Task: estimate the GFN1-xTB (tight binding) result for SnSi9 (#160).
Answer: mean atomic volume 22.8 Å^3/atom

Task: estimate the SCAN result for Pb11Bi (#25).
Answer: mean atomic volume 30.5 Å^3/atom

Task: estimate the MACE-MPA-0 (machine-learned potential) result for NbVN2 (#25).
Answer: mean atomic volume 10.0 Å^3/atom

Q: What does GGA-PBEsol give for Zr3N2 (#167)?
A: The mean atomic volume is 14.1 Å^3/atom.

Task: estimate the r²SCAN result for Sn2Si3Ge5 (#44) (-1.5% strain applied along the [010] axis).
Answer: mean atomic volume 23.7 Å^3/atom

Task: estimate the MACE-MPA-0 (machine-learned potential) result for Li2NaCrF6 (#225).
Answer: mean atomic volume 14.1 Å^3/atom

Task: estimate the MACE-MPA-0 (machine-learned potential) result for CoNiGeSi (#6) (-1% strain applied along the [001] axis).
Answer: mean atomic volume 12.6 Å^3/atom

Task: estimate the PET-OMat-S (machine-learned potential) result for ZrTi3O8 (C222) (-3% uniaxial strain along [001]).
Answer: mean atomic volume 12.4 Å^3/atom

Q: What does PBE+D3(BJ) give for ZrMo2O8 (#164) (+1.5% equibiaxial strain in (0001))?
A: The mean atomic volume is 15.7 Å^3/atom.
As measured, unstrained ZrMo2O8 (C2/c) has a volume of 13.00 Å³/atom (diffraction).

Task: estimate the LDA result for LiZrNbAu (#25).
Answer: mean atomic volume 16.9 Å^3/atom

Task: estimate the GGA-PBEsol result for Ba2Si3Ge (#20).
Answer: mean atomic volume 25.5 Å^3/atom

Task: estimate the r²SCAN result for AuIn5Se8 (#216).
Answer: mean atomic volume 26.4 Å^3/atom

Task: estimate the GGA-PBEsol result for hexagonal ZnTe (#186) (under 2 GPa).
Answer: mean atomic volume 26.9 Å^3/atom
Experiment gives ZnTe (P63mc) at ambient pressure a volume of 27.59 Å³/atom (diffraction).

Q: What does MACE-MPA-0 (machine-learned potential) give for PdNi3Ge4 (#6)?
A: The mean atomic volume is 14.4 Å^3/atom.

Task: estimate the MACE-MPA-0 (machine-learned potential) result for MnSb (#194).
Answer: mean atomic volume 20.2 Å^3/atom
In the lab, MnSb (P63/mmc) shows a volume of 21.57 Å³/atom (diffraction).

Task: estimate the GGA-PBE result for SiGe (#164) (+2.4% equibiaxial strain in (11-20)).
Answer: mean atomic volume 22.9 Å^3/atom

Task: estimate the GGA-PBE result for Na2VF6 (C2/m).
Answer: mean atomic volume 14.4 Å^3/atom

Q: What does PBE+U give for Mg4FeGaO7 (P63/mmc)?
A: The mean atomic volume is 11.7 Å^3/atom.

Task: estimate the MACE-MPA-0 (machine-learned potential) result for Re5FeSn2 (#38) (under 15 GPa).
Answer: mean atomic volume 14.7 Å^3/atom

Task: estimate the PET-OMAD-S+D3(BJ) (machine-learned potential) result for MgCdSn2O6 (#146) (+1.5% strain applied along the [0001] axis).
Answer: mean atomic volume 12.0 Å^3/atom

Task: estimate the GGA-PBEsol result for Ru3O (#163).
Answer: mean atomic volume 12.1 Å^3/atom

Task: estimate the MACE-MPA-0 (machine-learned potential) result for Ti2PdCu (Pmm2).
Answer: mean atomic volume 15.0 Å^3/atom

Task: estimate the GGA-PBE result for Ga3PAsSb (#156).
Answer: mean atomic volume 24.8 Å^3/atom

Q: What does GGA-PBEsol give for Ca4CBr4 (#139)?
A: The mean atomic volume is 24.1 Å^3/atom.